Relaxed structures from a DFT study of interstitial P in NbO2 (I41/a)

They can include metastable forms and reference structures, such as a clean host or a free molecule. Learned potentials proposed many of the starting structures, and made any amorphous part.

A periodic cell (Nb32O64P, charge +3), relaxed in r2SCAN with forces of up to 0.28 eV/Å left:
97
Lattice="-6.8629 -6.8629 -2.9952 -6.8629 6.8629 -2.9952 0 0 -11.981" pbc="T T T"
O -11.948 0.139 -16.568
O -10.634 -1.664 -14.998
O -10.253 1.567 -14.958
O -7.019 1.775 -15.005
Nb -8.887 4.547 -15
O -7.336 -4.145 -14.91
Nb -8.693 -1.731 -14.764
Nb -8.627 1.787 -13.73
Nb -5.051 4.984 -13.716
Nb -5.203 -1.571 -13.649
Nb -8.509 -5.121 -13.516
O -5.183 -3.699 -13.476
O -8.602 -0.221 -13.468
O -5.134 0.343 -13.459
Nb -12.1 -1.568 -13.426
O -12.118 0.402 -13.395
O -8.838 -3.132 -13.34
O -5.108 3.027 -13.277
O -8.454 3.718 -13.291
Nb -5.324 -5.238 -12.252
O -7.195 1.618 -12.162
O -6.448 5.216 -12.123
O -3.821 -1.872 -12.012
Nb -8.453 -1.658 -12.016
O -10.551 -1.556 -11.966
P -0.602 0.007 -11.994
O -7.287 -5.161 -11.893
O -6.541 -1.736 -11.948
O -3.15 1.748 -11.942
O -9.906 1.769 -11.942
Nb -8.383 5.14 -11.755
Nb -5.224 1.662 -11.717
O -5.196 -3.87 -10.698
O -1.601 -0.49 -10.728
Nb -11.951 -1.579 -10.588
O -8.64 -3.099 -10.525
O -5.107 0.076 -10.467
O -12.014 0.399 -10.46
Nb -8.204 1.658 -10.479
O -8.589 -0.274 -10.394
O -5.191 3.307 -10.439
O -8.47 3.608 -10.439
Nb -5.119 -1.91 -10.272
O -3.466 -1.754 -9.081
Nb -5.17 1.682 -9.114
Nb -4.973 -4.9 -9.006
O -10.616 -1.761 -9.007
Nb -8.645 -1.736 -9.013
O -9.935 1.662 -8.968
O -3.137 1.654 -8.997
O -7.087 -5.014 -8.936
O -6.672 -1.814 -8.943
O -6.653 5.223 -8.77
O -7.227 1.654 -8.738
Nb -5.029 -1.886 -7.668
Nb -8.649 -5.026 -7.636
O -5.099 0.157 -7.556
O -8.58 -0.362 -7.478
O -1.684 -0.16 -7.524
O -11.897 0.186 -7.51
O -5.183 3.194 -7.511
O -8.587 3.697 -7.501
O -8.567 -3.038 -7.439
Nb -8.87 1.664 -7.412
O -5.043 -3.85 -7.274
Nb -1.803 1.789 -7.307
Nb -5.348 1.644 -6.296
Nb -8.445 5.176 -6.25
O -10.381 -1.739 -6.103
O -6.463 -1.735 -6.058
Nb -1.755 -1.68 -6.114
O -7.262 -5.165 -6.035
O -3.706 -1.711 -5.964
O -7.273 1.619 -5.973
O -10.113 1.679 -5.964
Nb -8.404 -1.607 -5.851
O -3.321 1.737 -5.949
O -6.542 5.202 -5.939
Nb -5.319 -5.204 -5.793
O -8.571 3.722 -4.758
O -5.175 3.012 -4.743
O -5.119 -3.698 -4.523
O -8.685 -3.016 -4.54
O -1.764 -0.18 -4.493
O -5.137 0.38 -4.532
Nb -8.5 -5.039 -4.352
Nb -5.101 -1.561 -4.395
O -8.585 -0.295 -4.442
Nb -8.66 1.766 -4.316
Nb -5.092 4.971 -4.346
O -6.678 -1.6 -3.11
Nb -5.587 -5.199 -3.01
Nb -5.045 2.016 -3.018
O -6.759 5.312 -3.028
O -3.606 -1.631 -2.922
O -3.098 1.743 -2.917
O -1.598 -0.446 -1.298

A periodic cell (Nb32O64P, charge +2, atomic moments summing to 0.9 μB), relaxed in r2SCAN with forces of up to 0.27 eV/Å left:
97
Lattice="-6.8629 -6.8629 -2.9952 -6.8629 6.8629 -2.9952 0 0 -11.981" pbc="T T T"
O -11.951 0.139 -16.564
O -10.651 -1.661 -14.994
O -10.256 1.593 -14.958
O -7.026 1.817 -14.996
Nb -8.891 4.568 -14.993
O -7.322 -4.149 -14.92
Nb -8.696 -1.701 -14.803
Nb -5.206 -1.572 -13.655
Nb -8.634 1.822 -13.723
Nb -5.058 4.98 -13.709
Nb -8.51 -5.112 -13.529
O -5.181 -3.694 -13.483
O -8.618 -0.169 -13.485
O -5.147 0.347 -13.466
O -8.839 -3.139 -13.364
Nb -12.092 -1.566 -13.42
O -12.112 0.401 -13.411
O -5.111 3.026 -13.273
O -8.465 3.747 -13.278
Nb -5.325 -5.235 -12.254
Nb -8.442 -1.635 -12.116
O -7.213 1.622 -12.144
O -6.454 5.22 -12.113
O -3.827 -1.858 -12.018
O -6.528 -1.74 -11.959
O -10.541 -1.554 -11.974
P -0.599 0.012 -11.999
O -3.153 1.728 -11.952
O -7.289 -5.159 -11.896
O -9.913 1.762 -11.925
Nb -5.236 1.661 -11.717
Nb -8.386 5.153 -11.728
O -5.19 -3.867 -10.704
O -1.594 -0.479 -10.729
O -8.646 -3.037 -10.602
Nb -11.943 -1.577 -10.596
O -5.11 0.074 -10.466
O -12.009 0.392 -10.457
Nb -8.257 1.578 -10.467
O -5.198 3.298 -10.45
O -8.543 -0.355 -10.384
O -8.457 3.593 -10.447
Nb -8.668 -5.003 -10.314
Nb -5.119 -1.909 -10.27
O -3.468 -1.733 -9.07
Nb -5.177 1.68 -9.116
Nb -4.99 -4.895 -9.007
O -6.679 -1.872 -8.963
O -10.614 -1.788 -9.01
O -9.946 1.647 -8.972
O -3.141 1.662 -8.993
O -7.061 -5.019 -8.942
Nb -8.652 -1.897 -8.917
O -6.649 5.21 -8.774
O -7.232 1.659 -8.738
Nb -8.647 -5.022 -7.67
Nb -5.034 -1.891 -7.669
O -5.135 0.151 -7.572
O -8.585 -0.372 -7.481
O -1.674 -0.14 -7.48
O -11.892 0.174 -7.505
O -5.183 3.193 -7.515
O -8.592 3.685 -7.496
Nb -8.854 1.628 -7.41
O -5.057 -3.851 -7.267
O -8.527 -3.068 -7.283
Nb -5.337 1.64 -6.301
Nb -8.436 5.174 -6.267
O -10.381 -1.715 -6.081
Nb -1.752 -1.691 -6.119
O -7.254 -5.188 -6.043
O -6.459 -1.707 -6.045
O -3.71 -1.712 -5.969
O -7.274 1.624 -5.976
O -10.115 1.69 -5.966
O -3.339 1.673 -5.971
O -6.533 5.196 -5.94
Nb -5.313 -5.21 -5.789
Nb -8.4 -1.583 -5.814
O -8.566 3.75 -4.752
O -5.162 3.011 -4.746
O -5.118 -3.694 -4.523
O -8.691 -3.032 -4.53
O -1.747 -0.184 -4.504
O -5.152 0.384 -4.515
Nb -8.49 -5.034 -4.368
Nb -5.093 -1.562 -4.396
O -8.582 -0.236 -4.416
Nb -8.664 1.797 -4.314
Nb -5.085 4.969 -4.338
O -6.674 -1.602 -3.125
Nb -5.576 -5.2 -3.014
Nb -5.044 2.01 -3.019
O -6.757 5.313 -3.027
O -3.597 -1.619 -2.925
O -3.101 1.749 -2.93
O -1.59 -0.443 -1.299

A periodic cell (Nb32O64P, charge +5), relaxed in r2SCAN with forces of up to 0.26 eV/Å left:
97
Lattice="-6.8629 -6.8629 -2.9952 -6.8629 6.8629 -2.9952 0 0 -11.981" pbc="T T T"
O -12.022 0.14 -16.539
O -10.518 -1.706 -15.041
O -10.262 1.552 -14.957
O -7.017 1.733 -14.982
Nb -8.853 4.472 -14.971
O -7.432 -4.041 -14.918
Nb -8.483 -2.006 -14.911
Nb -11.92 -1.581 -13.663
Nb -8.634 1.643 -13.713
Nb -5.058 4.999 -13.702
Nb -5.156 -1.55 -13.598
O -8.565 -0.424 -13.588
Nb -8.552 -5.08 -13.499
O -5.207 -3.674 -13.477
O -12.064 0.378 -13.419
O -5.109 0.358 -13.442
O -8.86 -3.027 -13.278
O -5.147 3.041 -13.277
O -8.475 3.648 -13.263
Nb -5.342 -5.21 -12.247
O -7.221 1.581 -12.133
O -3.795 -1.899 -11.982
O -6.589 -1.701 -11.996
P -0.617 0.03 -11.976
O -6.495 5.207 -12.038
O -7.309 -5.197 -11.898
Nb -8.492 -1.616 -11.857
O -10.674 -1.545 -11.949
O -9.914 1.752 -11.942
O -3.163 1.815 -11.943
Nb -8.486 5.156 -11.79
Nb -5.242 1.676 -11.721
O -5.238 -3.867 -10.691
O -1.587 -0.475 -10.704
O -8.674 -3.15 -10.613
Nb -12.009 -1.579 -10.534
O -5.148 0.089 -10.48
O -8.655 -0.194 -10.405
O -12.04 0.396 -10.439
Nb -8.211 1.728 -10.443
O -5.121 3.321 -10.428
O -8.476 3.729 -10.441
Nb -5.172 -1.895 -10.291
Nb -8.66 -1.751 -9.051
O -3.515 -1.732 -9.128
Nb -5.189 1.698 -9.121
O -7.086 -5.028 -8.957
Nb -4.985 -4.94 -9.019
O -10.655 -1.754 -9.028
O -3.144 1.604 -9.001
O -6.505 5.212 -8.996
O -6.706 -1.822 -8.914
O -9.942 1.734 -8.95
O -7.242 1.695 -8.738
Nb -8.648 -4.995 -7.658
Nb -5.055 -1.878 -7.678
O -5.127 0.165 -7.567
O -8.578 -0.286 -7.545
O -1.645 -0.251 -7.477
O -11.947 0.203 -7.509
O -5.204 3.197 -7.503
O -8.517 3.68 -7.476
O -8.577 -3.042 -7.37
Nb -8.899 1.706 -7.373
O -5.071 -3.851 -7.303
Nb -1.806 1.758 -7.305
Nb -5.344 1.643 -6.294
Nb -8.471 5.176 -6.178
O -10.409 -1.657 -6.087
O -3.658 -1.714 -6.068
O -7.258 -5.122 -6.025
O -6.422 -1.7 -6.006
Nb -8.371 -1.522 -6.027
O -7.275 1.553 -5.966
O -3.335 1.692 -5.952
O -6.511 5.207 -5.973
Nb -1.715 -1.657 -5.878
O -10.157 1.654 -5.933
Nb -5.323 -5.172 -5.785
O -8.678 -2.976 -4.653
O -5.18 3.025 -4.738
O -8.54 3.654 -4.709
O -5.096 -3.672 -4.5
O -5.094 0.377 -4.51
Nb -8.529 -5.032 -4.381
Nb -4.995 -1.545 -4.415
O -8.545 -0.412 -4.404
O -1.684 -0.139 -4.443
Nb -8.658 1.658 -4.304
Nb -5.101 4.984 -4.33
O -6.562 -1.595 -3.119
Nb -5.603 -5.165 -2.998
Nb -5.06 2.025 -3.016
O -6.764 5.314 -3.026
O -3.11 1.739 -2.912
O -3.572 -1.631 -2.841
O -1.596 -0.402 -1.267

A periodic cell (Nb32O64P, charge +7), relaxed in r2SCAN with forces of up to 0.27 eV/Å left:
97
Lattice="-6.8629 -6.8629 -2.9952 -6.8629 6.8629 -2.9952 0 0 -11.981" pbc="T T T"
Nb -12.056 -1.621 -16.621
O -11.931 0.391 -16.463
Nb -8.764 -2.012 -15
O -10.692 -1.714 -14.982
O -7.153 1.638 -14.971
O -9.832 1.716 -14.987
O -6.953 -5.133 -14.878
O -6.748 -1.83 -14.919
Nb -11.849 1.825 -14.864
Nb -8.534 -4.986 -13.579
Nb -5.21 -1.777 -13.583
O -11.797 0.362 -13.562
O -5.032 -3.789 -13.504
O -8.655 -0.375 -13.502
O -5.227 0.232 -13.521
Nb -8.437 1.643 -13.498
O -5.221 3.184 -13.532
O -8.555 3.624 -13.475
O -8.643 -3.011 -13.25
Nb -5.139 1.716 -12.203
O -7.033 -5.097 -11.992
O -3.813 -1.658 -12.02
O -7.195 1.662 -11.985
O -3.208 1.704 -11.982
Nb -11.807 1.822 -11.982
O -9.902 1.757 -12.017
O -6.544 5.176 -12.025
O -10.612 -1.753 -11.933
O -6.57 -1.665 -11.93
Nb -1.87 -1.706 -11.881
Nb -8.548 -1.482 -11.883
Nb -8.6 -4.974 -10.789
O -5.057 3.068 -10.694
O -12.04 0.318 -10.555
O -8.569 3.841 -10.626
O -5.094 -3.588 -10.516
O -8.541 -3.09 -10.478
O -8.68 -0.196 -10.456
O -1.703 -0.152 -10.49
O -5.119 0.47 -10.498
Nb -5.133 -1.45 -10.358
Nb -5.247 5.191 -10.382
Nb -8.619 1.881 -10.262
P -7.142 6.442 -9.518
Nb -1.697 -1.685 -9.224
O -7.14 -5.688 -9.135
O -10.649 -1.637 -9.101
O -6.679 -1.574 -9.098
O -7.052 1.557 -9.021
O -3.198 1.744 -9.029
O -10.204 1.829 -8.965
Nb -5.23 2.15 -8.967
Nb -8.687 -1.71 -8.854
O -3.665 -1.617 -8.851
O -6.308 4.061 -8.918
Nb -8.798 4.729 -8.844
Nb -8.581 1.822 -7.664
O -5.363 -3.585 -7.609
O -8.614 -3.335 -7.585
Nb -5.222 -1.449 -7.577
O -1.564 -0.274 -7.593
O -11.987 0.391 -7.558
O -8.646 -0.169 -7.496
O -5.144 0.469 -7.536
Nb -5.25 5.133 -7.525
Nb -11.968 -1.631 -7.407
O -4.895 3.068 -7.278
O -8.576 3.751 -7.151
Nb -5.321 -5.062 -6.255
Nb -8.49 -1.743 -6.238
O -2.955 1.566 -6.164
Nb -11.882 1.671 -6.085
O -7.296 -5.183 -5.998
O -3.845 -1.808 -6.023
O -6.552 -1.726 -5.97
O -7.069 1.695 -5.983
O -6.577 5.254 -6.036
O -10.507 -1.651 -5.907
O -9.904 1.683 -5.909
Nb -4.933 1.692 -5.762
O -8.629 -3.086 -4.674
Nb -8.428 1.515 -4.642
O -5.189 -3.815 -4.515
O -5.185 0.113 -4.52
O -5.098 3.293 -4.516
O -8.538 -0.406 -4.446
O -1.932 -0.424 -4.394
Nb -2.069 1.528 -4.372
O -8.513 3.663 -4.402
Nb -5.213 -1.805 -4.316
Nb -8.484 -5.024 -4.236
Nb -5.015 1.701 -3.151
O -6.653 5.245 -3.059
O -3.677 -1.784 -2.991
Nb -1.7 -1.69 -2.672
O -3.09 1.681 -2.695
O -1.698 -0.203 -1.39

A periodic cell (Nb32O64P, charge +7), relaxed in HSE06 with forces of up to 0.18 eV/Å left:
97
Lattice="-6.8629 -6.8629 -2.9952 -6.8629 6.8629 -2.9952 0 0 -11.981" pbc="T T T"
Nb -12.011 -1.667 -16.639
O -11.936 0.393 -16.478
Nb -8.754 -2.055 -14.992
O -10.634 -1.731 -14.959
O -9.848 1.731 -14.978
O -7.214 1.656 -14.976
O -6.965 -5.115 -14.916
Nb -11.871 1.846 -14.877
Nb -8.543 -4.956 -13.644
Nb -5.191 -1.763 -13.618
O -11.831 0.423 -13.603
O -5.067 -3.806 -13.472
O -8.625 -0.357 -13.469
O -5.229 0.258 -13.498
Nb -8.433 1.703 -13.518
O -5.193 3.133 -13.492
O -8.584 3.641 -13.483
O -8.623 -2.992 -13.252
Nb -5.136 1.697 -12.165
Nb -8.485 5.205 -12.249
O -7.088 -5.055 -11.983
O -3.817 -1.69 -11.982
O -9.932 1.741 -11.994
O -7.238 1.694 -12.034
O -3.241 1.688 -12.005
O -6.53 5.181 -12.03
O -10.586 -1.713 -11.92
O -6.568 -1.666 -11.944
Nb -1.911 -1.689 -11.872
Nb -8.475 -1.43 -11.916
Nb -11.802 1.781 -11.851
Nb -8.612 -4.907 -10.799
O -5.069 3.028 -10.668
O -8.587 3.867 -10.615
O -5.122 -3.703 -10.518
O -8.55 -3.061 -10.489
O -8.62 -0.252 -10.457
O -1.729 -0.152 -10.528
O -12.098 0.287 -10.522
O -5.169 0.444 -10.516
Nb -5.227 5.223 -10.359
Nb -5.159 -1.458 -10.325
Nb -8.64 1.904 -10.245
P -7.213 6.442 -9.592
O -7.184 -5.697 -9.146
O -6.676 -1.629 -9.068
O -10.64 -1.646 -9.049
O -7.057 1.653 -9.014
O -10.225 1.782 -8.971
O -3.163 1.792 -9.02
O -3.65 -1.632 -8.944
Nb -5.245 2.159 -8.941
O -6.208 4.1 -8.914
Nb -8.864 4.702 -8.858
Nb -8.716 -1.72 -8.826
O -1.546 -0.206 -7.71
Nb -8.615 1.821 -7.706
O -5.317 -3.596 -7.573
O -8.626 -3.312 -7.566
Nb -5.195 -1.452 -7.646
Nb -5.174 5.128 -7.555
O -8.621 -0.189 -7.52
O -12 0.357 -7.482
O -5.147 0.451 -7.531
Nb -11.995 -1.683 -7.327
O -4.908 3.034 -7.281
O -8.608 3.761 -7.188
Nb -5.339 -5.078 -6.229
Nb -8.425 -1.741 -6.238
O -2.943 1.598 -6.156
Nb -11.914 1.635 -6.084
O -6.541 5.218 -6.056
O -7.306 -5.168 -6.006
O -3.839 -1.802 -6.021
O -6.539 -1.718 -5.984
O -10.49 -1.677 -5.941
O -9.914 1.698 -5.916
O -7.128 1.686 -5.908
Nb -4.922 1.668 -5.743
Nb -8.479 5.188 -5.705
O -8.608 -3.08 -4.67
Nb -8.479 1.468 -4.651
O -5.145 -3.817 -4.451
O -8.549 -0.393 -4.472
O -5.166 0.098 -4.489
O -5.097 3.267 -4.522
O -8.514 3.762 -4.46
O -1.925 -0.4 -4.374
Nb -2.069 1.523 -4.384
Nb -5.198 -1.813 -4.297
Nb -8.513 -4.996 -4.238
Nb -4.988 1.686 -3.186
O -6.644 5.193 -2.977
O -6.723 -1.829 -2.941
O -3.673 -1.761 -2.949
O -3.081 1.673 -2.726
O -1.674 -0.253 -1.417

A periodic cell (Nb32O64P, charge +5), relaxed in HSE06 with forces of up to 0.20 eV/Å left:
97
Lattice="-6.8629 -6.8629 -2.9952 -6.8629 6.8629 -2.9952 0 0 -11.981" pbc="T T T"
O -12.045 0.166 -16.54
O -10.576 -1.689 -14.99
O -10.243 1.57 -15.007
O -7.002 1.746 -14.984
Nb -8.864 4.468 -14.985
O -7.453 -4.065 -14.92
Nb -8.523 -1.952 -14.882
Nb -8.625 1.669 -13.73
Nb -5.077 5.005 -13.747
Nb -11.927 -1.575 -13.628
Nb -5.129 -1.538 -13.628
O -8.58 -0.418 -13.594
Nb -8.541 -5.069 -13.513
O -5.226 -3.733 -13.47
O -5.098 0.31 -13.438
O -12.054 0.368 -13.438
O -8.823 -2.997 -13.299
O -5.111 3.058 -13.291
O -8.487 3.671 -13.29
Nb -5.32 -5.217 -12.245
O -7.212 1.628 -12.137
O -3.777 -1.932 -11.985
O -6.585 -1.72 -11.977
P -0.636 0.02 -11.977
O -9.966 1.784 -11.989
O -6.478 5.199 -11.984
O -7.298 -5.198 -11.914
O -10.73 -1.569 -11.931
O -3.148 1.815 -11.924
Nb -8.426 -1.641 -11.824
Nb -8.483 5.161 -11.803
Nb -5.245 1.679 -11.712
O -5.228 -3.87 -10.675
O -1.579 -0.482 -10.692
O -8.656 -3.171 -10.567
Nb -12.018 -1.536 -10.526
O -8.598 -0.144 -10.452
O -5.128 0.084 -10.473
Nb -8.147 1.749 -10.455
O -8.433 3.772 -10.484
O -12.038 0.391 -10.407
O -5.13 3.327 -10.435
Nb -5.161 -1.895 -10.245
Nb -5.17 1.697 -9.186
Nb -8.663 -1.704 -9.123
O -3.492 -1.742 -9.071
O -7.118 -5.065 -8.973
Nb -4.966 -4.894 -9.011
O -10.638 -1.72 -9.044
O -3.112 1.619 -9.014
O -6.712 -1.803 -8.916
O -9.864 1.74 -8.931
O -6.485 5.213 -8.928
O -7.209 1.706 -8.773
Nb -8.653 -4.981 -7.687
Nb -5.091 -1.893 -7.688
O -8.569 -0.324 -7.499
O -1.629 -0.321 -7.478
O -11.989 0.24 -7.515
O -5.141 0.208 -7.531
O -5.191 3.137 -7.462
O -8.521 3.679 -7.47
O -8.6 -3.039 -7.437
Nb -8.866 1.68 -7.402
O -5.108 -3.867 -7.294
Nb -1.786 1.735 -7.32
Nb -5.337 1.65 -6.291
Nb -8.459 5.166 -6.201
O -10.424 -1.692 -6.074
O -7.304 -5.121 -6.024
O -6.478 -1.729 -6.006
O -3.663 -1.734 -6.029
Nb -8.388 -1.555 -6.013
O -7.227 1.596 -5.964
O -10.026 1.653 -5.972
O -3.292 1.657 -5.989
O -6.524 5.185 -5.987
Nb -5.422 -5.171 -5.769
Nb -1.779 -1.676 -5.829
O -5.114 3.013 -4.714
O -8.551 3.666 -4.696
O -8.698 -2.946 -4.6
O -5.157 -3.728 -4.517
O -8.532 -0.424 -4.453
O -1.705 -0.161 -4.464
O -5.108 0.344 -4.529
Nb -5.06 -1.525 -4.372
Nb -8.548 -5.023 -4.348
Nb -8.612 1.687 -4.292
Nb -5.101 4.985 -4.321
O -6.599 -1.622 -3.062
Nb -5.692 -5.179 -3
Nb -5.051 2.068 -2.997
O -6.778 5.309 -3.034
O -3.577 -1.672 -2.903
O -3.134 1.768 -2.928
O -1.612 -0.383 -1.26

A periodic cell (Nb32O64P, charge +3), relaxed in HSE06 with forces of up to 0.18 eV/Å left:
97
Lattice="-6.8629 -6.8629 -2.9952 -6.8629 6.8629 -2.9952 0 0 -11.981" pbc="T T T"
O -11.983 0.168 -16.541
O -10.619 -1.657 -14.992
O -10.228 1.609 -15.003
O -7.004 1.818 -15.004
Nb -8.916 4.554 -14.995
O -7.362 -4.19 -14.934
Nb -8.727 -1.702 -14.755
Nb -5.191 -1.535 -13.659
Nb -8.613 1.806 -13.741
Nb -5.077 4.996 -13.695
Nb -8.507 -5.119 -13.549
O -5.206 -3.763 -13.48
O -8.594 -0.187 -13.474
O -5.125 0.328 -13.467
O -8.78 -3.14 -13.366
O -12.081 0.391 -13.428
Nb -12.039 -1.559 -13.335
O -5.084 3.042 -13.276
O -8.512 3.728 -13.309
Nb -5.306 -5.228 -12.247
Nb -8.441 -1.65 -12.115
O -7.192 1.654 -12.145
O -6.502 5.19 -12.06
O -3.826 -1.91 -12.005
O -6.56 -1.742 -11.966
P -0.623 -0.009 -12.001
O -9.948 1.78 -11.966
O -7.28 -5.165 -11.918
O -10.524 -1.59 -11.911
O -3.133 1.745 -11.946
Nb -8.406 5.132 -11.754
Nb -5.232 1.673 -11.698
O -5.195 -3.873 -10.675
O -1.613 -0.492 -10.749
Nb -11.997 -1.565 -10.622
O -8.619 -3.046 -10.455
O -5.104 0.076 -10.453
Nb -8.145 1.646 -10.471
O -5.164 3.314 -10.468
O -8.464 3.609 -10.452
O -8.522 -0.286 -10.395
O -12.032 0.378 -10.434
Nb -8.643 -5.053 -10.338
Nb -5.14 -1.906 -10.231
Nb -5.152 1.694 -9.175
O -3.48 -1.739 -9.064
O -7.112 -5.045 -8.968
Nb -4.951 -4.874 -8.998
O -10.6 -1.723 -8.999
Nb -8.684 -1.718 -8.997
O -3.114 1.673 -9.006
O -6.685 -1.806 -8.936
O -9.865 1.668 -8.918
O -7.196 1.676 -8.764
O -6.685 5.196 -8.846
Nb -8.64 -5.038 -7.686
Nb -5.069 -1.906 -7.682
O -8.594 -3.047 -7.504
O -8.573 -0.387 -7.468
O -1.679 -0.184 -7.489
O -11.942 0.206 -7.514
O -5.125 0.208 -7.523
O -5.182 3.154 -7.466
O -8.568 3.731 -7.46
Nb -8.835 1.646 -7.413
O -5.079 -3.872 -7.266
Nb -5.327 1.645 -6.286
Nb -8.433 5.165 -6.248
O -10.396 -1.736 -6.06
Nb -1.817 -1.7 -6.144
O -7.292 -5.172 -6.048
O -6.502 -1.74 -6.041
O -3.718 -1.736 -5.95
O -9.991 1.67 -5.991
O -7.223 1.651 -5.977
O -3.278 1.698 -5.991
O -6.569 5.175 -5.937
Nb -5.399 -5.21 -5.776
Nb -8.407 -1.616 -5.812
O -5.107 3.016 -4.716
O -8.594 3.74 -4.738
O -8.651 -3.023 -4.568
O -5.144 0.369 -4.553
O -5.168 -3.745 -4.533
O -8.541 -0.3 -4.471
O -1.742 -0.232 -4.481
Nb -8.517 -5.042 -4.351
Nb -5.125 -1.536 -4.361
Nb -8.61 1.793 -4.297
Nb -5.087 4.979 -4.309
O -6.666 -1.625 -3.063
Nb -5.664 -5.218 -3.023
O -3.118 1.767 -2.961
Nb -5.04 2.068 -2.995
O -6.761 5.303 -3.026
O -3.625 -1.657 -2.946
O -1.61 -0.464 -1.298

A periodic cell (Nb32O64P, charge +2, net moment 1 μB), relaxed in HSE06 with forces of up to 0.12 eV/Å left:
97
Lattice="-6.8629 -6.8629 -2.9952 -6.8629 6.8629 -2.9952 0 0 -11.981" pbc="T T T"
O -11.98 0.168 -16.543
O -10.63 -1.652 -14.99
O -10.232 1.613 -15.006
O -6.996 1.818 -15.001
Nb -8.916 4.553 -14.996
O -7.355 -4.186 -14.929
Nb -8.735 -1.687 -14.772
Nb -5.187 -1.532 -13.66
Nb -8.613 1.812 -13.747
Nb -5.084 4.995 -13.695
Nb -8.508 -5.113 -13.547
O -5.2 -3.764 -13.484
O -8.612 -0.169 -13.475
O -5.124 0.332 -13.469
O -8.786 -3.139 -13.381
O -12.079 0.391 -13.439
Nb -12.039 -1.555 -13.329
O -5.084 3.046 -13.275
O -8.518 3.735 -13.309
Nb -5.308 -5.229 -12.249
Nb -8.435 -1.658 -12.131
O -7.195 1.675 -12.15
O -6.507 5.194 -12.056
O -3.826 -1.91 -12.008
O -6.548 -1.737 -11.99
P -0.631 -0.004 -12.002
O -9.957 1.791 -11.964
O -7.277 -5.181 -11.924
O -10.525 -1.588 -11.926
O -3.134 1.741 -11.946
Nb -5.239 1.675 -11.702
Nb -8.411 5.139 -11.745
O -1.618 -0.491 -10.752
O -5.197 -3.872 -10.68
O -8.618 -3.068 -10.573
Nb -11.997 -1.559 -10.625
O -5.108 0.071 -10.459
Nb -8.159 1.605 -10.47
O -5.171 3.309 -10.473
O -8.467 3.622 -10.453
O -8.512 -0.279 -10.445
O -12.026 0.373 -10.431
Nb -8.643 -4.999 -10.341
Nb -5.145 -1.908 -10.235
Nb -5.158 1.69 -9.178
O -3.484 -1.737 -9.063
O -7.104 -5.054 -8.97
Nb -4.958 -4.871 -8.998
Nb -8.69 -1.762 -8.953
O -10.607 -1.746 -8.997
O -3.122 1.663 -9.017
O -6.692 -1.831 -8.93
O -9.867 1.67 -8.925
O -6.68 5.2 -8.86
O -7.201 1.684 -8.763
Nb -8.639 -5.026 -7.695
Nb -5.069 -1.914 -7.685
O -1.683 -0.18 -7.492
O -11.936 0.202 -7.507
O -5.14 0.203 -7.527
O -5.181 3.153 -7.475
O -8.558 3.742 -7.464
O -8.564 -3.107 -7.358
O -8.566 -0.333 -7.419
Nb -8.83 1.631 -7.417
O -5.09 -3.874 -7.263
Nb -5.322 1.65 -6.293
Nb -1.824 -1.693 -6.151
Nb -8.427 5.159 -6.248
O -10.401 -1.73 -6.052
O -7.286 -5.192 -6.04
O -6.493 -1.739 -6.028
O -3.723 -1.733 -5.951
O -9.987 1.692 -5.984
O -7.211 1.668 -5.968
O -3.285 1.68 -5.997
Nb -8.401 -1.631 -5.852
O -6.56 5.174 -5.933
Nb -5.4 -5.209 -5.768
O -5.099 3.013 -4.714
O -8.585 3.74 -4.733
O -5.162 -3.75 -4.526
O -8.664 -3.01 -4.537
O -8.537 -0.301 -4.471
O -1.733 -0.237 -4.47
O -5.142 0.367 -4.545
Nb -5.122 -1.529 -4.356
Nb -8.514 -5.025 -4.349
Nb -8.607 1.784 -4.296
Nb -5.088 4.973 -4.302
O -6.659 -1.623 -3.056
Nb -5.664 -5.22 -3.018
Nb -5.03 2.065 -2.991
O -6.767 5.305 -3.023
O -3.614 -1.658 -2.946
O -3.122 1.758 -2.949
O -1.613 -0.461 -1.296
